First-principles data

Measurements on unstrained TiS (P63/mmc) find a volume of 15.18 Å³/atom (diffraction). When hexagonal TiS [P63/mmc, no. 194] (+0.75% biaxial strain in the (0001) plane) is calculated with PET-OMAD-S (machine-learned potential), the volume is 14.4 Å³ per atom.

When MgZnO2 [P3m1] (+1.5% biaxial strain in the (0001) plane) is calculated with PBE (remark: without LO-TO splitting), the top optical phonon is 504 cm⁻¹.

When tetragonal Cs2NaAuCl6 [I4/mmm, no. 139] (+1.2% biaxial strain in the (110) plane) is calculated with PBEsol (remark: doubtful), the hole mass (harmonic mean over directions) is 2.302 m_e.

When orthorhombic TaNbO5 [Pmc21, no. 26] (-2.25% biaxial strain in the (001) plane) is calculated with r2SCAN, the longest distance from Ta to its first shell of neighbours is 2.047 Å and the strain normal to the (001) plane is 1.243 %.

We ran r2SCAN on a 2D form of Sn2SSe3 and found that its calculated band gap is 1.12 eV.

We ran TPSS on trigonal GaAl2PAs2 [P3m1, no. 156] and found that its calculated smallest direct gap is 1.460 eV.

When akimotoite (MgSiO3) [R-3] (-2% uniaxial strain along [0001]) is calculated with rigid-ion Morse (force field), the lowest optical phonon at the zone centre (negative if imaginary) is 205.3 cm⁻¹.

When Li2NiVF7 [Imma] is calculated with r2SCAN, the net moment is 0.00 μB per atom.

When unstrained AlSb (F-43m) is measured, the smallest direct gap is 2.27 eV (300 K). When wurtzite AlSb (-0.5% biaxial strain in the (11-20) plane) is calculated with HSE06@PBE, the calculated smallest direct gap is 1.537 eV.

We ran PET-OMat-S (machine-learned potential) on trigonal B3BiAsSb [P3m1, no. 156] and found that its shear modulus (Hill average) is 74.73 GPa, its Young's modulus (Hill average) is 178.5 GPa, its elastic constant C11 is 202.2 GPa, its elastic constant C12 is 47.35 GPa, its elastic constant C13 is 39.02 GPa and its elastic constant C33 is 220.4 GPa.

Experimentally, AuAgTe4 (P2/c) has a volume of 27.76 Å³/atom (diffraction). We ran PBEsol on sylvanite (AuAgTe4) and found that its volume is 26.9 Å³ per atom.

When hexagonal Zn2SSe [P63mc, no. 186] is calculated with PET-MAD-S 1.6 (machine-learned potential), the lowest optical phonon at the zone centre (negative if imaginary) is 44.78 cm⁻¹.

We ran PBEsol on tetragonal ThRh2Si2 [I4/mmm, no. 139] (+2.4% biaxial strain in the (100) plane) and found that its volume is 17.2 Å³ per atom.

When YF3 (Pnma) is measured, the density is 5.069 g/cm³. When cubic YF3 [Pm-3m, no. 221] is calculated with PBE, the lattice constant a is 4.365 Å, the density is 2.913 g/cm³ and the mean distance to the nearest neighbour is 2.182 Å.

Measurements on Si0.75Ge0.25 (diamond-type random alloy, Fd-3m) find a highest zone-centre phonon of 502 cm⁻¹ (film, 300 K, Raman scattering). We ran LDA on rhombohedral GeSi3 [R3m, no. 160] (+0.75% biaxial strain in the (0001) plane) (remark: without LO-TO splitting) and found that its top optical phonon is 494 cm⁻¹.

We ran PBEsol on half-Heusler ScAuSn and found that its Poisson's ratio (Hill average) is 0.301, its longitudinal speed of sound in a polycrystal is 4.209 km/s, its transverse speed of sound in a polycrystal is 2.246 km/s and its elastic Debye temperature is 265.9 K.

We ran EAM (force field) on W2Mo [P-3m1] (+0.75% biaxial strain in the (0001) plane) and found that its volume is 16.0 Å³ per atom.

We ran PET-OMat-S (machine-learned potential) on Ta2TiVGe4 [P2/m] (remark: without LO-TO splitting) and found that its top optical phonon is 285 cm⁻¹.

When trigonal Rb2PtC2 [P-3m1, no. 164] is calculated with PBE (remark: doubtful), the static permittivity is 13.9.

When tetragonal LiZnH2 [P4/mmm, no. 123] is calculated with vdW-DF, the energy of formation is 0.00 eV per atom.

In experiments on NiO (R-3m), the ordered moment is 2 μB (rhombohedral, for Ni, neutron diffraction). When NiO [R-3m] is calculated with r2SCAN, the largest spin moment on one atom is 1.589 μB.

When tetragonal PbTiO3 [P4mm] is calculated with PBEsol, the energy relative to the Pm-3m structure is -13.93 meV/atom.

When cubic LiPdZn2 [Fm-3m, no. 225] (at 5 GPa) is calculated with PBEsol, the volume is 13.0 Å³ per atom.

Experimentally, unstrained GaAs (zincblende, F-43m) has a band gap of 1.42 eV (300 K, spectroscopic ellipsometry). When wurtzite GaAs [P63mc] (+1.5% uniaxial strain along [0001]) is calculated with PBEsol, the calculated band gap is 0.24 eV.